Calculated properties

Formula & Symmetry & System & expt. & Method & Remark & Result \\
\hline
orthorhombic GaCe & No. 63 & biaxial ε_∥ = +2%, (001) plane & - & DFT (PBEsol) & doubtful & DOS within ~0.2 eV of E_F 4.123 states/eV per atom \\
tetragonal Mg5Hg2S7 & No. 119 & - & - & SevenNet-0 (machine-learned potential) & - & ΔH_f -1.0 eV atom⁻¹ \\
Zr4PtCu & I422 & +1% biaxial strain in the (100) plane & - & hybrid DFT (HSE06) & - & DOS within ~0.2 eV of E_F 0.644 states/eV per atom \\
cubic CoRu2Si & No. 216 & - & - & hybrid DFT (HSE06) & doubtful: the cell is unstable against strain in DFT & K_0 229 GPa \\
triclinic C4H6Cl10Ge4 & No. 2 & uniaxially strained by -0.5% along [010] & - & r²SCAN+D3(BJ)-ATM & - & strain energy per atom 0.010 meV per atom; σ (uniaxial, tension positive) -0.044 GPa \\
o-HfO2 & No. 29 & -2.25% strain along [001], no Poisson relaxation & unstrained HfO2 (monoclinic, P21/c): band gap = 5.7 eV & B1WC & - & calculated energy band gap 5.9 eV \\
orthorhombic PbAlFe14 & No. 65 & cell parameters taken from Fe14AlGe & - & DFT (PBEsol) & - & K_0 223 GPa \\
monoclinic Ca4Cd2As2BiSb & No. 8 & - & - & mBEEF & doubtful: it includes the strain energy of another functional's geometry & ΔH_f -0.9 eV atom⁻¹ \\
orthorhombic SnNi2Co2Si & No. 26 & - & - & DFT (PBEsol) & - & DOS within ~0.4 eV of E_F 0.979 states/eV per atom; maximum site-projected spin moment 0.064 μ_B \\
tetragonal CaSiN2 & No. 129 & - & CaSiN2 (Pbca): volume = 12.11 Å³/atom (150 K, diffraction) & DFT (r2SCAN) & - & atomic volume 12 A^3/atom \\
monoclinic CoZr3Si3 & No. 12 & - & - & DFT (PBEsol) & - & ΔH_f -1.0 eV atom⁻¹ \\
trigonal In6AsP5 & No. 157 & - & - & hybrid DFT (HSE06) & - & cell length a 7.256 angstrom; lattice constant c 6.870 angstrom; ρ 4.870 g/cc; average nearest-neighbor distance 2.561 angstrom; min. P–1NN distance 2.547 angstrom; largest P–ligand distance in the first coordination shell 2.565 angstrom \\